First-principles data

| formula | symmetry | case | method | remark | top optical phonon [cm-1] | expt. |
|---|---|---|---|---|---|---|
| monoclinic scandium indium aluminum nitride Sc₄InAlN₆ | C2/m | +1% uniaxial strain along [001] | r2SCAN | without LO-TO splitting | 689 | - |
| trigonal TaSiC₂ | P3m1 | - | MACE-MPA-0 (machine-learned potential) | without LO-TO splitting | 593 | - |
| tetragonal niobium digermanide | I4/mmm | - | r2SCAN | without LO-TO splitting | 214 | - |
| tetragonal ordered Zr₀.₅Ti₀.₅O₂ | I4̄m2 | -3% biaxial strain in the (001) plane | MACE-MPA-0+D3(BJ) (machine-learned potential) | without LO-TO splitting | 684 | unstrained Zr0.5Ti0.5O2 (alloy, Pbcn): highest zone-centre phonon 799 cm⁻¹ (Raman spectroscopy) |
| rhombohedral Zn₂AsI | R3m | - | PBEsol | without LO-TO splitting | 262 | - |
| trigonal indium yttrium nitride In₅YN₆ | P31m | - | GFN1-xTB (tight binding) | without LO-TO splitting | 544 | - |
| indium monosulfide | - | atomically thin sheet | PBE | without LO-TO splitting | 280 | - |
| orthorhombic ordered Hf₀.₂₅Zr₀.₇₅O₂ | C222 | - | SevenNet-l3i5 (machine-learned potential) | without LO-TO splitting | 774 | - |
| tetragonal BaTiO3 | P4mm | +0.5% biaxial strain in the (100) plane | r2SCAN | without LO-TO splitting | 560 | unstrained BaTiO3 (P4mm): highest zone-centre phonon 519 cm⁻¹ (polycrystal, Raman) |
| rocksalt zinc sulfide | - | - | PBEsol | without LO-TO splitting | 112 | ZnS (F-43m): highest zone-centre phonon 277 cm⁻¹ (Raman scattering at room temperature) |
| wurtzite cadmium selenide | P6₃mc | +3% uniaxial strain along [0001] | PET-OMAD-S+D3(BJ) (machine-learned potential) | without LO-TO splitting | 189 | - |
| orthorhombic ruthenium cobalt platinum silicide RuCo₃PtSi₁₀ | Imm2 | - | MACE-MPA-0 (machine-learned potential) | without LO-TO splitting | 378 | - |
| orthorhombic AlTlPAs | Pmn2₁ | - | PBE | without LO-TO splitting | 391 | - |
| tetragonal hafnium oxide | - | -3% biaxial strain in the (001) plane | PET-OMAD-S (machine-learned potential) | without LO-TO splitting | 720 | unstrained HfO2 (P21/c): highest zone-centre phonon 773 cm⁻¹ (Raman scattering) |
| monoclinic ordered In₀.₇₅Al₀.₂₅N | Cm | - | PET-OMat-S (machine-learned potential) | without LO-TO splitting | 616 | - |
| PbFCl-type LaOI | P4/nmm | - | PBE | without LO-TO splitting | 459 | - |
| Li3As | P63/mmc | - | vdW-DF2 | without LO-TO splitting | 455 | - |
| nickel dioxide | - | atomically thin sheet, +3% biaxial strain in its plane | WC | without LO-TO splitting | 624 | - |
| CoPt | Pm-3m | - | SevenNet-l3i5 (machine-learned potential) | without LO-TO splitting | 196 | - |
| GeO2 | Pa-3 | at 6 GPa | PBEsol | without LO-TO splitting | 708 | GeO2 (rutile-type, P42/mnm) at ambient pressure: highest zone-centre phonon 873 cm⁻¹ (300 K, micro-Raman spectroscopy) |
| monoclinic indium gallium aluminum oxide In₂GaAlO₆ | Cm | - | MACE-MPA-0+D3(BJ) (machine-learned potential) | without LO-TO splitting | 741 | - |
| TiCu | P-6m2 | - | EAM (force field) | doubtful: it relaxed to a cell whose proportions differ from the given one's by over 8%; without LO-TO splitting | 282 | - |
| cubic sodium tantalate | - | -1.5% uniaxial strain along [001] | SevenNet-0+D3(BJ) (machine-learned potential) | without LO-TO splitting | 628 | - |
| θ-Al2O3 | C2/m | - | PBE | without LO-TO splitting | 803 | Al2O3 (corundum, R-3c): highest zone-centre phonon 751 cm⁻¹ (ceramic, Raman backscattering) |
| trigonal CSn₂SiO₈ | P3m1 | - | SevenNet-0 (machine-learned potential) | without LO-TO splitting | 1171 | - |
| tetragonal ordered Ba₀.₈Ca₀.₂O | I4/mmm | - | SevenNet-0 (machine-learned potential) | without LO-TO splitting | 432 | - |
| rhombohedral ordered AlAs₀.₅Sb₀.₅ | R3m | - | PBE | without LO-TO splitting | 347 | - |
| trigonal Hg₂AsBr | P3m1 | - | optB88-vdW | without LO-TO splitting | 177 | - |
| rhombohedral bismuth gallium nitride BiGaN₂ | R3̄m | - | optB88-vdW | without LO-TO splitting | 440 | - |
| cubic Li₃Cd intermetallic | Fm3̄m | - | PBEsol | without LO-TO splitting | 354 | - |
| 1T-tin diselenide | - | - | rev-vdW-DF2 | without LO-TO splitting | 226 | - |
| hexagonal MoWSe₂Te₂ | P6̄m2 | - | rev-vdW-DF2 | without LO-TO splitting | 330 | - |